{"formula": "CSn", "sg": "P6_3mc, No. 186", "case": "Sn_C⁰ (site 1 of 3), 36-atom simulation cell", "xc": "HSE06@PBE", "calculated ε(lowest unoccupied) − ε(highest occupied) [eV]": 0.923}
{"formula": "AlGaIn2O6", "sg": "P-6m2, No. 187", "case": "Cl_O (next to 1 Al), 1-in-24 replacement", "xc": "PBE+D3(BJ)", "calculated width of the largest electronic gap close to EF [eV]": 1.831, "calculated ε(lowest unoccupied) − ε(highest occupied) [eV]": 0.000}
{"formula": "Cu2Ni3Sn2 (001) surface", "sg": "C2/m, No. 12", "case": "14.5 Å thick film", "xc": "MACE-MPA-0 (machine-learned potential)", "surface energy [J m-2]": 1.01}
{"formula": "AlInNSb", "sg": "R3m, No. 160", "case": "Al_Sb⁰, 28-atom supercell, referenced to the pure elements", "xc": "DFT (LDA)", "E_f [eV]": 0.39}
{"formula": "Ge3Si (10-10) surface", "sg": "P6_3mc, No. 186", "case": "6.9 Å film with H-terminated surfaces", "xc": "HSE06@PBE", "calculated bandgap energy [eV]": 1.68}
{"formula": "Ge3Si2Sn5", "sg": "R3m, No. 160", "xc": "DFT-PBEsol", "electronic DOS in a window of about ±0.4 eV centered on the Fermi energy [states/eV per atom]": 0.136}
{"formula": "H3ISr2", "sg": "P-3m1, No. 164", "xc": "DFT-PBE", "a-axis length [Å]": 4.243, "lattice parameter c [Å]": 7.703, "crystal density [g/cm³]": 4.219, "mean distance to the closest neighbouring atom [Å]": 2.672, "min. internuclear distance [Å]": 2.465, "experimental value": "a = 4.26, c = 7.749 Å"}
{"formula": "CoFe3NiPd", "sg": "Cm, No. 8", "xc": "PET-OMat-S (machine-learned potential)", "E_form [eV/atom]": 0.00}
{"formula": "CdS2Zn (11-20) surface", "sg": "P3m1, No. 156", "case": "7.9 Å thick film", "xc": "PET-OMAD-S (machine-learned potential)", "surface energy [J m-2]": 0.35}
{"formula": "w-BN (11-20) surface", "case": "6.4 Å thick film", "xc": "HSE06@PBE", "calculated smallest valence-to-conduction band gap at the same k-point [eV]": 5.513, "experimental value": "BN (hexagonal (layered), P63/mmc): smallest direct gap 6.42 eV (film, 300 K, photocurrent excitation spectroscopy)"}
{"formula": "C2SiV", "sg": "P3m1, No. 156", "xc": "r²SCAN+SOC", "remark": "doubtful: the average over energy may be far from the value at the Fermi level itself, and can even change the other way", "electronic DOS in a window of about ±0.4 eV centered on the Fermi energy [states/eV per atom]": 0.384}
{"formula": "orthorhombic CV2 (010) surface", "case": "5.7 Å thick film", "xc": "DFT (LDA)", "electronic DOS in a window of about ±0.2 eV centered on the Fermi energy [states/eV per atom]": 1.038}
{"formula": "CsNa3O2", "sg": "C2/m, No. 12", "xc": "DFT-PBEsol", "E_form [eV/atom]": -1.13}
{"formula": "Al4CuPt", "sg": "I422, No. 97", "case": "Cu_Al⁰, 24-atom supercell, referenced to the pure elements", "xc": "DFT-PBEsol", "remark": "doubtful: it includes the strain energy of another functional's geometry", "E_f [eV]": 0.76}
{"formula": "Ge2N4Si (010) surface", "sg": "P2_1/m, No. 11", "case": "4.5 Å thick film", "xc": "HSE06@PBE", "ionization potential (IP) [eV]": 6.82}
{"formula": "Ga2SSe", "sg": "P6_3mc, No. 186", "case": "sheet, number of layers: 2", "xc": "LDA+SOC", "remark": "doubtful", "electron affinity [eV]": 4.04}
{"formula": "2H-S2Sn", "sg": "P-3m1, No. 164", "xc": "PBE0@PBE", "calculated bandgap energy [eV]": 2.76, "experimental value": "band gap 2.1 eV (n-type)"}
{"formula": "CSi6Sn", "sg": "P-42m, No. 111", "case": "B_Si (next to 1 C), 1-in-24 replacement", "xc": "DFT-PBEsol", "electronic DOS in a window of about ±0.4 eV centered on the Fermi energy [states/eV per atom]": 0.246}
{"formula": "CrO4Ta (100) surface", "sg": "Cmmm, No. 65", "case": "6.5 Å thick film", "xc": "DFT-PBEsol", "work function [eV]": 4.99}
{"formula": "In5P4As", "sg": "I-4m2", "xc": "DFT-PBE", "average volume per atom [A^3/atom]": 27.1}
{"formula": "MoNbSe3Te", "sg": "P3m1, No. 156", "case": "Fe_Nb, 1-in-4 replacement", "xc": "LAK", "remark": "doubtful: it includes the strain energy of another functional's geometry", "substitutional energy [eV]": 2.28}
{"formula": "N5Ti4Zr (001) surface", "sg": "I4/m, No. 87", "case": "8.7 Å thick film", "xc": "DFT-PBE", "surface energy [J m-2]": 1.24}
{"formula": "HgZn3S4", "sg": "P3m1", "case": "(11-20) surface, 9.6 Å film", "xc": "DFT-PBEsol", "mean distance to the closest neighbouring atom [Å]": 2.309, "film thickness t from the outermost nuclear positions [Å]": 8.609, "min. internuclear distance [Å]": 2.227}
{"formula": "demicheleite-(I) (BiSI)", "sg": "Pnma", "case": "(010) surface, 4.2 Å film", "xc": "DFT-PBEsol", "surface energy [J m-2]": 0.22}
{"formula": "BiSbI6", "sg": "R3", "xc": "GLLB-SC", "CBM effective mass [m_0]": 0.54}
{"formula": "α-quartz O2Si (0001) surface", "case": "10.9 Å thick film", "xc": "HSE06@PBE", "ionization potential (IP) [eV]": 9.75, "experimental value": "O2Si (amorphous): ionisation energy 9.4 eV"}
{"formula": "GeSn3 (001) surface", "sg": "C2/c, No. 15", "case": "7.9 Å thick film", "xc": "DFT-PBEsol", "mean distance to the closest neighbouring atom [Å]": 2.888, "film thickness t from the outermost nuclear positions [Å]": 6.642, "min. internuclear distance [Å]": 2.603}
{"formula": "wurtzite SZn (10-10) surface", "sg": "P6_3mc, No. 186", "case": "13.3 Å thick film", "xc": "PBE0@PBE", "ionization potential (IP) [eV]": 7.23, "experimental value": "SZn (phase not stated): ionisation energy 7.5 eV"}
{"formula": "MgZnF4", "sg": "Cmmm", "xc": "PBE0@PBE", "calculated bandgap energy [eV]": 8.18}
{"formula": "Cd3S2Se", "sg": "P3m1, No. 156", "case": "V_Se⁰ (site 1 of 2), 36-atom simulation cell", "xc": "DFT-HSE06", "remark": "doubtful", "calculated ε(lowest unoccupied) − ε(highest occupied) [eV]": 1.729}
{"formula": "Bi3SbTe6", "sg": "Cm, No. 8", "xc": "HSE06+D3(BJ)", "calculated smallest valence-to-conduction band gap at the same k-point [eV]": 0.437}
{"formula": "BiSSc3Se2Te3", "case": "sheet", "xc": "DFT-PBE", "E_form [eV/atom]": -1.17}